Computed values

At the SCAN level, Cu1 Ge1 Si3 (P3̄m1, No. 164) shows a V/N of 18.5 Å3/atom.
According to r²SCAN, Ni20 P6 Ti3 (Fm3̄m, No. 225) has a V/N of 11.3 Å3/atom.
According to r2SCAN+rVV10, B1 F4 Tl1 (Pnma, No. 62) has a V/N of 14.7 Å3/atom. Experimentally, B1 F4 Tl1 (Pnma) has a volume of 16.96 Å³/atom (diffraction).
According to r²SCAN, Cd6 Cu7 (I4̄3m, No. 217) has a V/N of 15.6 Å3/atom.